Simulation summary

Calculations on Ti incorporated on the Mg sublattice in CaTi2O4-type magnesium aluminate (on 1 of 6 sublattice sites) with DFT-HSE06 yield a cell parameter a of 2.781 angstrom, a b of 9.198 angstrom, a c-axis length of 9.379 angstrom, an average distance from the dopant site to its 6 nearest neighbors of 2.172 angstrom and a relative change in volume per atom of 0.948 %.
With DFT-r2SCAN, we obtain for Ca incorporated on the Ba sublattice in rhombohedral barium titanate in R3m (on 1 of 9 sublattice sites) a cell parameter a of 5.653 angstrom, a c-axis length of 6.967 angstrom, an average distance from the dopant site to its 12 nearest neighbors of 2.799 angstrom and a relative change in volume per atom of -1.310 %.
With DFT-PBEsol, we obtain for Hf4CoAg in P4/mmm a cell parameter a of 3.155 angstrom, a c-axis length of 11.14 angstrom, a calculated density of 13.19 g cm⁻³, a mean nearest-neighbour distance of 2.847 angstrom and a shortest interatomic distance d_min of 2.719 angstrom.
With DFT-r2SCAN, we obtain for C incorporated on the O sublattice (site 3 of 4) in tetragonal Al₃La₄O₁₀ in I4/mmm (doped with 5% carbon) a cell parameter a of 3.784 angstrom, a c-axis length of 28.04 angstrom, an average nearest-neighbor distance at the doped site of 2.137 angstrom and a relative change in volume per atom of 1.284 %.
With DFT-r2SCAN, we obtain for orthorhombic Sn₄As₃Se in Cmmm a cell parameter a of 8.210 angstrom, a b of 11.66 angstrom, a c-axis length of 4.093 angstrom, a calculated density of 6.598 g cm⁻³, a mean nearest-neighbour distance of 2.874 angstrom and a mean nearest-neighbour (NN) distance of selenium for a coordination number of 6 of 2.960 angstrom.
With DFT-r2SCAN, we obtain for Zr substituting for Hf in Hf2WCr3 in R-3m (12.5% Zr) a cell parameter a of 5.072 angstrom, a c-axis length of 12.59 angstrom, an average distance from the dopant site to its 16 nearest neighbors of 3.026 angstrom and a relative change in volume per atom of 0.260 %.
With DFT-r2SCAN, we obtain for Y incorporated on the Hf sublattice (site 1 of 2) in rhombohedral MoHf₄C₅ in R3̄m (on 1 of 16 sublattice sites) (remark: doubtful: the cells may differ in a second way, such as a distortion that only some of them made, so their differences needn't come from the stated change) a cell parameter a of 3.256 angstrom, a c-axis length of 39.77 angstrom, an average distance from the dopant site to its 6 nearest neighbors of 2.407 angstrom and a relative change in volume per atom of 1.450 %.
Calculations on Se incorporated on the O sublattice in tetragonal Rh₂CuO₄ in I4₁/amd (on 1 of 16 sublattice sites) with DFT-r2SCAN yield a cell parameter a of 6.132 angstrom, a c-axis length of 8.507 angstrom, an average distance from the dopant site to its 4 nearest neighbors of 2.309 angstrom and a relative change in volume per atom of 3.925 %.
Calculations on Sc incorporated on the Cu sublattice in L10 CuAu (on 1 of 16 sublattice sites) with DFT-r2SCAN yield a cell parameter a of 2.937 angstrom, a c-axis length of 3.431 angstrom, an average distance from the dopant site to its 12 nearest neighbors of 2.821 angstrom and a relative change in volume per atom of 1.898 %.
Calculations on In incorporated on the Ga sublattice in tetragonal GaPd₅P in P4/mmm (on 1 of 4 sublattice sites) with DFT-r2SCAN yield a cell parameter a of 3.910 angstrom, a c-axis length of 6.843 angstrom, an average distance from the dopant site to its 12 nearest neighbors of 2.824 angstrom and a relative change in volume per atom of 1.310 %.
Calculations on rhombohedral AlIn₃P₄ in R3̄m with DFT-r2SCAN yield a cell parameter a of 3.807 angstrom and a c-axis length of 37.41 angstrom.
Calculations on Au substituting for Cu (site 1 of 3) in Ca3Cu4 in R-3 (1 in 16) with DFT-PBEsol yield a cell parameter a of 13.60 angstrom, a c-axis length of 5.339 angstrom, an average distance from the dopant site to its 8 nearest neighbors of 2.860 angstrom and a relative change in volume per atom of 0.997 %.
With DFT-r2SCAN, we obtain for Y incorporated on the Zr sublattice in hexagonal MnZr₂Hf₆ in P6̄2m (on 1 of 6 sublattice sites) a cell parameter a of 8.289 angstrom, a c-axis length of 3.252 angstrom, an average distance from the dopant site to its 11 nearest neighbors of 3.184 angstrom and a relative change in volume per atom of 1.082 %.
With DFT-HSE06, we obtain for tetragonal magnesium acetylide in P4₂/mnm a cell parameter a of 3.926 angstrom, a c-axis length of 4.943 angstrom, a calculated density of 2.107 g cm⁻³, a mean nearest-neighbour distance of 1.547 angstrom and a mean nearest-neighbour (NN) distance of magnesium for a coordination number of 2 of 2.154 angstrom. Measurements on MgC2 (P42/mnm) find a = 3.92, c = 5.02 Å (tetragonal) and a density of 2.1 g/cm³ (tetragonal).
Calculations on AuSb in Pnma with DFT-PBEsol yield a cell parameter a of 8.203 angstrom, a b of 3.816 angstrom and a c-axis length of 5.581 angstrom.
Calculations on Pb incorporated on the Zr sublattice in monoclinic zirconia (on 1 of 8 sublattice sites) with DFT-PBEsol yield a cell parameter a of 5.153 angstrom, a b of 5.235 angstrom, a c-axis length of 5.332 angstrom, an average distance from the dopant site to its 7 nearest neighbors of 2.220 angstrom and a relative change in volume per atom of 1.761 %.
Calculations on monoclinic BiCaBS₄ in C2/m with HSE06+D3 yield a cell parameter a of 12.98 angstrom, a b of 6.126 angstrom, a c-axis length of 8.602 angstrom, a calculated density of 3.941 g cm⁻³, a mean nearest-neighbour distance of 2.143 angstrom and a conventional unit cell angle β of 107.0 degrees.
With DFT-r2SCAN, we obtain for rhombohedral AlIn₃Cd₂O₈ in R3̄m a cell parameter a of 6.423 angstrom and a c-axis length of 15.27 angstrom.
With DFT-r2SCAN, we obtain for MgY4In3 in I4/mmm a cell parameter a of 5.304 angstrom, a c-axis length of 15.09 angstrom, a calculated density of 5.667 g cm⁻³, a mean nearest-neighbour distance of 3.228 angstrom and a shortest interatomic distance d_min of 3.217 angstrom.
With DFT-r2SCAN, we obtain for KY2MnO5 in Immm a cell parameter a of 3.728 angstrom, a b of 5.822 angstrom, a c-axis length of 11.15 angstrom, a calculated density of 4.826 g cm⁻³, a mean nearest-neighbour distance of 2.173 angstrom and a mean nearest-neighbour (NN) distance of yttrium for a coordination number of 7 of 2.340 angstrom.
With DFT-r2SCAN, we obtain for tetragonal Al₃NiPtRh in P4mm a cell parameter a of 2.940 angstrom, a c-axis length of 9.111 angstrom, a calculated density of 9.229 g cm⁻³, a mean nearest-neighbour distance of 2.544 angstrom and a shortest interatomic distance d_min of 2.499 angstrom.
Calculations on Rh2AsBi in P21/c with DFT-r2SCAN yield a cell parameter a of 7.766 angstrom, a b of 6.551 angstrom and a c-axis length of 5.889 angstrom.
With r2SCAN+rVV10, we obtain for Sb incorporated on the Se sublattice (site 6 of 6) in trigonal Mo₂TiSe₆ in P3m1 (on 1 of 24 sublattice sites) a cell parameter a of 3.379 angstrom, a c-axis length of 19.15 angstrom, an average distance from the dopant site to its 3 nearest neighbors of 2.733 angstrom and a relative change in volume per atom of -0.020 %.
Calculations on kotoite-type Co₃B₂O₆ with DFT-HSE06 (remark: not the ground state) yield a cell parameter a of 4.526 angstrom, a b of 5.483 angstrom and a c-axis length of 8.422 angstrom. As measured, it has a = 4.529, b = 5.462, c = 8.436 Å (diffraction, on the paper's own axes).
With DFT-r2SCAN, we obtain for S incorporated on the N sublattice in antiperovskite Sr₃NBi (on 1 of 7 sublattice sites) a cell parameter a of 5.283 angstrom, an average distance from the dopant site to its 6 nearest neighbors of 2.855 angstrom and a relative change in volume per atom of 3.447 %.
With DFT-r2SCAN, we obtain for Ge incorporated on the Sb sublattice (next to 2 Al and 2 Ga) in monoclinic Al₄GaP₂Sb₃ in Cm (on 1 of 9 sublattice sites) a cell parameter a of 7.173 angstrom, a b of 20.74 angstrom, a c-axis length of 4.094 angstrom, an average distance from the dopant site to its 4 nearest neighbors of 2.460 angstrom and a relative change in volume per atom of -1.476 %.
Calculations on Ga3AlN2P2 in P3m1 with DFT-r2SCAN yield a cell parameter a of 3.526 angstrom and a c-axis length of 11.54 angstrom.
With DFT-r2SCAN, we obtain for Sr2Ag3In6 in P31m a cell parameter a of 8.510 angstrom and a c-axis length of 4.621 angstrom.
Calculations on Co incorporated on the Ta sublattice (site 2 of 2) in 6R-tantalum diselenide in R3m (on 1 of 8 sublattice sites) with r2SCAN+rVV10 yield a cell parameter a of 3.442 angstrom, a c-axis length of 38.06 angstrom, an average distance from the dopant site to its 6 nearest neighbors of 2.496 angstrom and a relative change in volume per atom of -1.418 %.
Calculations on P substituting for C in TiSiC2 in P-4m2 (3.12% P) with DFT-r2SCAN yield a cell parameter a of 3.201 angstrom, a c-axis length of 4.657 angstrom, an average distance from the dopant site to its 4 nearest neighbors of 2.292 angstrom and a relative change in volume per atom of 1.641 %.
Calculations on Ge incorporated on the Ga sublattice in tetragonal GaCdNi₄Ti₂ in P4/mmm (on 1 of 4 sublattice sites) with DFT-r2SCAN yield a cell parameter a of 4.131 angstrom, a c-axis length of 6.232 angstrom, an average distance from the dopant site to its 8 nearest neighbors of 2.474 angstrom and a relative change in volume per atom of 0.429 %.
With DFT-r2SCAN, we obtain for rhombohedral NbHf₆C₇ in R3̄m a cell parameter a of 3.264 angstrom and a c-axis length of 55.98 angstrom.